First-principles data

Compound	Symmetry	Case	Functional	Result	lab value
h-GaTe	-	for T = 300 K	r²SCAN+rVV10	lattice thermal conductivity (a) 18 W/(m K); lattice thermal conductivity (b) 18 W/(m K); lattice thermal conductivity (c) 1.8 W/(m K)	GaTe (C2/m): thermal conductivity = 8 W/(m K) (single crystal, 300 K, laser flash)
Ba2Ge2Se5	Pnma	at 300 K	r²SCAN+rVV10	lattice thermal conductivity within one 100 nm grain (a) 0.78 W/(m K); lattice thermal conductivity within one 100 nm grain (b) 0.73 W/(m K); lattice thermal conductivity within one 100 nm grain (c) 0.74 W/(m K)	-
InGaN2	#122	-	r²SCAN	electronic permittivity 6.98; ionic permittivity 5.08; refractive index 2.64; birefringence 0.014; reflectance below the gap 0.203; electronic polarisability 8.47 Å³ per formula unit	-
Ba5OS4	#79	-	r²SCAN+rVV10	computed non-polar reference's band gap 2.44 eV	-
EuPSe3	P21/c	at 300 K	r²SCAN+rVV10	lattice thermal conductivity within one 100 nm grain (a) 0.77 W/(m K); lattice thermal conductivity within one 100 nm grain (b) 0.81 W/(m K); lattice thermal conductivity within one 100 nm grain (c) 0.99 W/(m K)	-
C18H16MnN5O4	#2	-	r²SCAN+rVV10	highest phonon frequency 3199 cm-1; mean phonon frequency 1099 cm-1; Debye temperature of the mean phonon frequency 2109 K; widest phonon gap 938 cm-1; zero point energy 204.5 meV/atom; isochoric specific heat at 298 K 0.966 J/(g K)	-
orthorhombic GeS2	Fdd2	-	r²SCAN and r²SCAN+rVV10	largest Pockels coefficient 4.27 pm/V; largest n3r 43.1 pm/V; largest n3r over the permittivity along the field 6.78 pm/V	-
ordered Cd0.5Zn0.5Se	#115	-	r²SCAN+rVV10 and r²SCAN	largest longitudinal e 0.18 C/m²; largest longitudinal d 3.1 pC/N; largest shear d 6.1 pC/N; size of hydrostatic d 0.0 pC/N; largest longitudinal g 35.8 mV m/N; largest thickness coupling k2 0.4 %	-